Computed values

CaLaAg2Pb2 (No. 164)
functional: MACE-MPA-0 (machine-learned potential)
second-order elastic constant C44: 22.76 GPa
Voigt-Reuss-Hill Poisson ratio ν_VRH: 0.253
vL (polycrystal): 2.893 km/s
shear sound speed (polycrystalline): 1.664 km/s
Debye temperature from elastic constants: 183.3 K

Ni2P (No. 140)
functional: DFT (r2SCAN)
remark: doubtful
lattice constant c: 5.448 angstrom

PbSiO3 (No. 59)
functional: SCAN
remark: doubtful: it includes the strain energy of another functional's geometry
ΔEf: -2.0 eV atom⁻¹
measured: PbSiO3 (P2/c): formation enthalpy = -1145 kJ/mol (298.15 K, critical evaluation of thermochemical measurements)

CdGa4O7 (C2/c)
functional: DFT (r2SCAN)
remark: doubtful
hole effective mass (harmonic mean over directions): 1.617 mₑ

MgSc2S4 (Fd-3m), +3% uniaxial strain along [001], other dimensions held
functional: DFT-LDA
theoretical band gap: 1.4 eV
measured: unstrained MgSc2S4 (Fd-3m): band gap = 3.0 eV (powder, 300 K, optical)

CSn4 (No. 141)
functional: HSEsol
V/N: 26 Å^3/atom

BaHOI (No. 186)
functional: DFT (PBEsol)
Debye temperature from elastic constants: 148.7 K

marcasite-type RuN2
functional: DFT-LDA
remark: doubtful: it includes the strain energy of another functional's geometry
ΔEf: -0.4 eV atom⁻¹

Mn2AlB2 MAB phase, moments aligned in the same direction
functional: HSE03
total magnetic moment per atom: 0.2 Bohr magnetons per atom

ReSSe (No. 8)
functional: BEEF-vdW
D(E) averaged from about 0.2 eV below to about 0.2 eV above EF: 0.402 states/eV per atom

In4Ga2Te3Se3 (No. 156), ε_biax = +2.4% in the (0001) plane
functional: r2SCAN+D3(BJ)
theoretical band gap: 0.2 eV

TlSbF4 (No. 5)
functional: SevenNet-0 (machine-learned potential)
remark: doubtful: it relaxed to a cell whose proportions differ from the given one's by over 8%
G_Hill: 5.59 GPa
E_VRH: 14.53 GPa
Voigt-Reuss-Hill Poisson ratio ν_VRH: 0.298
vL (polycrystal): 1.930 km/s
shear sound speed (polycrystalline): 1.035 km/s
Debye temperature from elastic constants: 124.1 K

Pt3HfTeSe7 (P3m1), at 1 GPa
functional: DFT (r2SCAN)
D(E) averaged from about 0.4 eV below to about 0.4 eV above EF: 0.242 states/eV per atom

ordered Ta0.5Nb0.5As (No. 44), ε_biax = -1.2% in the (001) plane
functional: PET-OMat-S (machine-learned potential)
V/N: 18 Å^3/atom

Fe2CoMn3 (No. 10), ε_biax = -1% in the (010) plane
functional: MEAM (force field)
strain-induced change in total energy: 1.881 meV per atom
half-trace of the in-plane stress tensor (compression negative): -2.580 GPa

Cs2SnPbSe6 (No. 1), ε_biax = +2% in the (001) plane
functional: hybrid DFT (HSE06)
remark: doubtful: it relaxed to a cell whose proportions differ from the given one's by over 8%
V/N: 39 Å^3/atom